formula & space group & system & measured & theory & remark & atomic volume [Å^3/atom] \\
\hline
CsCl-type cesium auride & Pm$\bar{3}$m & uniaxial strain ∥ [001]: +1.2% & unstrained CsAu (Pm-3m): volume 38.60 Å³/atom (293 K, diffraction) & PBE+D4 & - & 40.4 \\
yttrium iron boride (YFe$_{2}$B$_{2}$) & I4/mmm & under biaxial strain of -1.5% in the (100) plane & - & MACE-MPA-0 (machine-learned potential) & - & 12.2 \\
Mo$_{2}$S$_{3}$Te & P$\bar{6}$m2 & under biaxial strain of -1% in the (0001) plane & - & DFT-LDA & - & 18.4 \\
AlN & Fm-3m & - & AlN (P63mc): volume 10.43 Å³/atom (diffraction) & DFT-LDA & - & 8.1 \\
stannite-type CuZn$_{2}$InSe$_{4}$ & - & - & - & PET-OMAD-S (machine-learned potential) & - & 23.2 \\
luberoite (Pt$_{5}$Se$_{4}$) & - & under biaxial strain of -3% in the (001) plane & unstrained Pt5Se4 (P21/c): volume 18.35 Å³/atom (diffraction) & PET-OMat-S (machine-learned potential) & - & 18.6 \\
Sn2C3Si3 & Cm & +2.25% uniaxial strain along [001] & - & r²SCAN & - & 15.5 \\
ZnV2O6 & C2 & at 20 GPa & ZnV2O6 (C2) at ambient pressure: volume 11.07 Å³/atom (diffraction) & DFT-LDA & - & 9.2 \\
TaWS$_{2}$Se$_{2}$ & P$\bar{6}$m2 & under 2 GPa pressure & - & PBE+D3(BJ) & - & 18.7 \\
tin zinc oxide (SnZnO$_{2}$) & Pm & - & - & PBE+D3(BJ) & - & 15.0 \\
yttrium indium gallium nitride (YInGaN$_{3}$) & C2/m & - & - & MACE-MPA-0 (machine-learned potential) & - & 12.7 \\
Ni4N & P-43m & - & - & SevenNet-0 (machine-learned potential) & - & 10.8 \\
hafnium tantalum nitride (HfTa$_{3}$N$_{4}$) & R$\bar{3}$m & under 2 GPa pressure & - & GGA-PBE & - & 10.9 \\
intermetallic IrCu$_{2}$ & P$\bar{3}$m1 & under biaxial strain of -3% in the (0001) plane & - & GGA-PBEsol & - & 12.0 \\
TiMoS2Te2 & P-6m2 & +1.5% biaxial strain in the (0001) plane & - & rev-vdW-DF2 & - & 21.8 \\
hafnium titanium nitride (HfTi$_{3}$N$_{2}$) & Pmn2$_{1}$ & - & - & PET-OMAD-S (machine-learned potential) & - & 12.8 \\
intermetallic AuAg$_{2}$CuIn$_{12}$ & Pmm2 & under biaxial strain of +1.6% in the (100) plane & - & PET-OMat-S (machine-learned potential) & - & 25.8 \\
4H-germanium & P6$_{3}$/mmc & - & Ge (Fd-3m): volume 22.63 Å³/atom (298 K, diffraction) & PET-OMAD-S (machine-learned potential) & - & 22.8 \\
manganese gold antimonide (MnAuSb) & P4/nmm & - & MnAuSb (F-43m): volume 21.58 Å³/atom (diffraction) & r²SCAN+rVV10 & not the ground state; doubtful & 22.4 \\
intermetallic Nd$_{2}$NiZn$_{4}$Ga$_{4}$ & P4/mmm & - & - & GGA-PBE & - & 19.3 \\
CdI2-type manganese(II) iodide & - & - & - & LDA+U & not the ground state & 31.7 \\
Hf6Co8Ni8P7 & Fm-3m & - & - & GGA-PBE & - & 12.2 \\
Ag (silver) & Fm$\bar{3}$m & - & volume 16.87 Å³/atom (diffraction) & GGA-PBE & - & 17.8 \\
Zn$_{2}$SeTe & P3m1 & under 6 GPa pressure & - & Stillinger-Weber (force field) & - & 24.0 \\
lithium tantalum oxide (Li$_{5}$TaO$_{5}$) & C2/m & uniaxial strain ∥ [100]: -0.8% & - & GGA-PBE & - & 9.9 \\
ilmenite NiTiO3 & R-3 & +1.2% uniaxial strain along [1-100] & unstrained NiTiO3 (R-3): volume 10.08 Å³/atom (diffraction) & rigid-ion Morse (force field) & - & 10.5 \\
zirconium iron silicide (ZrFe$_{6}$Si$_{6}$) & Cmmm & uniaxial strain ∥ [1$\bar{1}$00]: +1.5% & - & GGA-PBE & doubtful & 12.6 \\
FeCo2S4 & Fd-3m & - & - & RPBE & - & 14.7 \\
intermetallic PtCuAl$_{3}$ & P3m1 & under biaxial strain of -1% in the (0001) plane & - & AM05 & - & 15.1 \\
HfSiC2 & P-4m2 & - & - & GGA-PBE & - & 13.1 \\
indium aluminum nitride (InAlN$_{2}$) & I$\bar{4}$2d & - & - & PET-OMAD-S (machine-learned potential) & - & 12.7 \\
BiSbSTe$_{2}$ & Pm & - & - & CHGNet 0.3.0 (machine-learned potential) & doubtful: it relaxed to a cell whose proportions differ from the given one's by over 8% & 36.1 \\